Simulation summary

| Crystal | Space group | Case | Functional | Remark | Result | lab value |
|---|---|---|---|---|---|---|
| ordered Mg0.5Hg0.5Se0.5Te0.5 | Pmm2 | - | PET-MAD-S 1.6 (machine-learned potential) | - | volume 31 Å³ per atom | - |
| Nb3WTi2C6 | C2/m | - | SevenNet-0 (machine-learned potential) | without LO-TO splitting | highest zone-center phonon 649 cm⁻¹ | - |
| PbHgSe2 | P3m1 | - | r2SCAN meta-GGA | - | hole mass (harmonic mean over directions) 0.681 m_e | - |
| HfSiO4 | Cmmm | - | CHGNet 0.3.0 (machine-learned potential) | - | volume 10 Å³ per atom | HfSiO4 (I41/amd): volume = 10.73 Å³/atom (diffraction) |
| FeCoPd6 | P4/mmm | - | DFT-LDA | - | density of states within about 0.2 eV of the Fermi level 1.454 states/eV per atom; spin polarisation near the Fermi level -60.54 %; largest spin moment on one atom 3.094 μB | - |
| ordered Al2Sn0.5Ge0.5Te | I-4 | -2.4% uniaxial strain along [110] | r2SCAN meta-GGA | doubtful | hole mass (harmonic mean over directions) 0.222 m_e | - |
| Os3Pd4 | C2/m | on the lattice of Fe3Pd4 | r2SCAN meta-GGA | - | bulk modulus 321 GPa | - |
| C2H12B2N2 | P2_1/c | at 4 GPa | DFT-LDA | - | volume 6 Å³ per atom | C2H12B2N2 (P21/c) at ambient pressure: volume = 7.55 Å³/atom (100 K, diffraction) |